Computed values

At the r²SCAN level, Ba2OS (Pnma, #62) shows a net magnetic moment μ of 0.00 μ_B/atom.
At the r²SCAN level, Pt2MnHf (Fm-3m, #225) shows a net magnetic moment μ of 1.17 μ_B/atom.
According to r²SCAN, AlGdF6 (R-3, #148) has a net magnetic moment μ of 0.88 μ_B/atom.
According to r²SCAN+U, FeBa2O3 (Pnma, #62) has a net magnetic moment μ of 0.00 μ_B/atom.
According to r²SCAN, La2YCu3O8 (P4/mmm) has a net magnetic moment μ of 0.00 μ_B/atom.
At the PBE+U level, V2MnO6 (I4/mmm, #139) shows a net magnetic moment μ of 0.00 μ_B/atom.
At the PBE level, TiSi2 (I41/amd, #141) shows a net magnetic moment μ of 0.00 μ_B/atom.
At the r²SCAN level, AlLi3H6 (Pnn2, #34) shows a net magnetic moment μ of 0.00 μ_B/atom.
According to r²SCAN, BiCdS2Cl (Pnma) has a net magnetic moment μ of 0.00 μ_B/atom.
At the PBE level, Ru2SrAs2 (I4/mmm, #139) shows a net magnetic moment μ of 0.00 μ_B/atom.
At the PBE level, VBO3 (C2/m, #12) shows a net magnetic moment μ of 0.00 μ_B/atom. In experiments on VBO3 (R-3c), the saturation moment per atom is 0.362 μB (single crystal, static magnetisation).
According to r²SCAN, LuIn (Pm-3m) has a net magnetic moment μ of 0.00 μ_B/atom.
At the r²SCAN+U level, VMn2O6 (P42/mnm, #136) shows a net magnetic moment μ of 0.78 μ_B/atom.
At the r²SCAN level, Li2IrO4 (P2/c) shows a net magnetic moment μ of 0.00 μ_B/atom.
At the r²SCAN+U level, Mg2BO3F (Pna21, #33) shows a net magnetic moment μ of 0.00 μ_B/atom.
According to r²SCAN, Mn4Fe2Si3 (Amm2) has a net magnetic moment μ of 1.80 μ_B/atom.
According to r²SCAN+rVV10, CaMgTe2 (P3m1) has a net magnetic moment μ of 0.00 μ_B/atom.
At the PBE level, GaIr3Gd2 (R-3m, #166) shows a net magnetic moment μ of 0.00 μ_B/atom.
At the r²SCAN level, MnCl (R-3m, #166) shows a net magnetic moment μ of 0.00 μ_B/atom.
At the r²SCAN+rVV10 level, Sn12Al11Ba4 (I-43m, #217) shows a net magnetic moment μ of 0.00 μ_B/atom.
According to r²SCAN, BaAlGe (I41md) has a net magnetic moment μ of 0.00 μ_B/atom.
At the r²SCAN level, Ga2Pd2VTi (P63/mmc, #194) shows a net magnetic moment μ of 0.00 μ_B/atom.
At the r²SCAN level, Ni3Co2YSi3 (Cmcm, #63) shows a net magnetic moment μ of 0.00 μ_B/atom.
According to PBE, CrCuCl3 (R-3c, #167) has a net magnetic moment μ of 0.80 μ_B/atom.